Calculated properties

Compound & Space group & Case & Functional & Remark & Result & lab value \\
\hline
wurtzite GaN & P6$_{3}$mc & biaxial ε$_{∥}$ = +1.2%, (11-20) plane & PBE & - & lowest optical phonon at the zone centre (negative if imaginary) 136.4 cm⁻¹; mean electronic relative permittivity 6.152; long-wavelength refractive index (mean over directions) 2.480 & unstrained GaN (P63mc): electronic permittivity = 5.35, refractive index = 2.6 (near the band-gap wavelength) \\
TiTaN$_{2}$ & R-3m & - & r2SCAN & - & volume 10.1 Å³ per atom & - \\
BaScInSi2 & Cmmm & +1.2% biaxial strain in the (001) plane & PBE & - & theoretical band gap 0.00 eV & - \\
SrSn$_{2}$Si$_{2}$ & P-3m1 & - & PBEsol & - & volume 26.0 Å³ per atom & - \\
GeO$_{2}$ & C2/c & biaxial ε$_{∥}$ = +0.5%, (001) plane & HSE06@PBE & - & theoretical smallest direct gap 5.522 eV & unstrained GeO2 (rutile, P42/mnm): band gap = 4.68 eV \\
L10 NiFe & - & - & CHGNet 0.3.0 (machine-learned potential) & - & lowest optical phonon at the zone centre (negative if imaginary) 129.6 cm⁻¹ & - \\
TaSiC$_{2}$ & R3m & - & PBE & - & lowest optical phonon at the zone centre (negative if imaginary) 141.3 cm⁻¹ & - \\
HfTi$_{2}$O$_{6}$ & P-3m1 & - & PBEsol & - & density 7.105 g/cm³; mean distance to the nearest neighbour 2.048 Å; lattice constant a 3.469 Å; lattice constant c 8.303 Å; mean distance from the Ti site to its 8 nearest neighbours 2.085 Å & - \\
AuIn & P-3m1 & - & PBE & - & volume 24.4 Å³ per atom & - \\
orthorhombic AgCuAs2Te2 & Pmn2_1 & - & PBE & - & volume 27.6 Å³ per atom & - \\
Pb$_{2}$ZrSnO$_{6}$ & Amm2 & - & PBE & doubtful & hole mass (harmonic mean over directions) 0.657 m_e & - \\
Y3CF5 & P-62m & at 6 GPa & GW (G0W0 from PBE) & - & theoretical band gap 1.88 eV & - \\
CuCo & P-6m2 & - & WC & - & net magnetic moment 0.83 μB per atom & - \\
CuCdSi & Fmmm & - & AM05 & - & theoretical band gap 0.00 eV & - \\
MnFeNi$_{2}$ & Imm2 & biaxial ε$_{∥}$ = +0.5%, (100) plane & PBEsol & - & lattice constant a 3.469 Å; lattice constant b 3.505 Å; lattice constant c 7.030 Å; density 8.865 g/cm³; mean distance to the nearest neighbour 2.454 Å; shortest distance from Mn to its first shell of neighbours 2.442 Å & - \\
SrBaZr2O6 & P4/mmm & +0.75% uniaxial strain along [100] & PBE0@PBE & - & theoretical band gap 5.78 eV & - \\
BaSnHf$_{2}$O$_{6}$ & P4/mmm & - & PBE0 & - & theoretical band gap 4.96 eV & - \\
WMoO$_{6}$ & - & two-dimensional (2D) nanosheet, ε = +2.4% along the shortest lattice translation, zero transverse strain & MACE-MPA-0 (machine-learned potential) & - & energy relative to the unstrained cell 5.354 meV/atom; uniaxial stress, positive in tension 3.934 N/m & - \\
Ga$_{2}$AsSb & Pmm2 & biaxial ε$_{∥}$ = -1.2%, (100) plane & PBE & - & longest distance from As to its first shell of neighbours 2.547 Å; strain normal to the (100) plane 0.653 % & - \\
Ba3Ti2SnO9 & Amm2 & +1.6% uniaxial strain along [001] & PBE & - & mean electron effective mass 2.66 electron masses & - \\
SnGeS$_{2}$ & - & two-dimensional (2D) nanosheet, lattice parameters set to SnGeSe$_{2}$ values & PBE0@PBE & doubtful & electron affinity 2.73 eV & - \\
half-Heusler TiPtGe & - & biaxially strained by +1.6% in the (001) plane, cell otherwise fixed & WC & - & hole mass (harmonic mean over directions) 0.634 m_e & - \\
Fe$_{4}$O$_{3}$F$_{5}$ & Amm2 & uniaxial [010] strain of -1.5% & PBE & - & net magnetic moment 0.04 μB per atom & - \\
B2 RuAl & - & lattice parameters set to RuGa values & rev-vdW-DF2 & - & elastic constant C44 113.7 GPa; Poisson's ratio (Hill average) 0.272; longitudinal speed of sound in a polycrystal 6.411 km/s; transverse speed of sound in a polycrystal 3.589 km/s; elastic Debye temperature 494.9 K & unstrained RuAl (Pm-3m): Poisson's ratio = 0.28 (polycrystal, experimental column of Table 8) \\